revPBE run on cubic GdB6 (space group Pm-3m, #221) finished: ΔE_f = -0.46 eV/atom
optB88-vdW run on skutterudite LaRu4P12 finished: bulk modulus B = 157 GPa; vs observed: bulk modulus 172 GPa (filled skutterudite)
BLYP run on tetragonal NH6AsO4 (space group I-42d, #122) finished: mean atomic volume = 10.4 Å3/atom; vs observed: volume 9.53 Å³/atom (diffraction)
PBE+D3 run on La5Ge3 (space group P63/mcm) finished: lattice parameter along the a axis = 8.949 Å, unit cell dimension c = 6.773 Å; vs observed: a = 8.946, c = 6.893 Å (polycrystal, powder X-ray diffraction)
rev-vdW-DF2 run on rhombohedral NaYbS2 (space group R-3m, #166) (remark: in its own antiferromagnetic order) finished: net magnetic moment μ = 0.00 μ_B/atom; vs observed: saturation moment per atom 0.4 μB (in a saturating field, in the basal plane, high-field magnetization)
vdW-DF3-opt2 run on orthorhombic HgSO4 (space group Pmn2_1, #31) finished: lattice parameter along the a axis = 6.624 Å, b-axis lattice constant = 4.807 Å, unit cell dimension c = 4.869 Å; vs observed: a = 6.581, b = 4.785, c = 4.821 Å (diffraction, on the paper's own axes)
RPBE run on Cs2ZnGe3S8 (space group P21/c) (remark: it relaxed far from the starting structure) finished: theoretical energy gap = 2.23 eV; vs observed: Cs2ZnGe3S8 (phase not stated): band gap 3.32 eV
HSEsol run on rock-salt NaBr finished: ε_∞ = 2.76; vs observed: electronic permittivity 2.62 (NaCl structure, square of refractive index)
PBE0 run on beta-K3AlF6 (space group I4/m) finished: theoretical energy gap = 9.46 eV
PBE0 run on orthorhombic NdScO3 (space group Pnma, #62) finished: static dielectric constant κ = 23.1; vs observed: static permittivity 27 (polycrystal, 298 K)
revPBE+D3 run on monoclinic Cs2SnP2Se6 (space group P2_1/c, #14) finished: mean atomic volume = 32.5 Å3/atom; vs observed: volume 32.97 Å³/atom (293 K, diffraction)
BEEF-vdW run on 2H-WSe2 finished: ΔE_f = -0.50 eV/atom; vs observed: formation enthalpy -190 kJ/mol (at 298 K)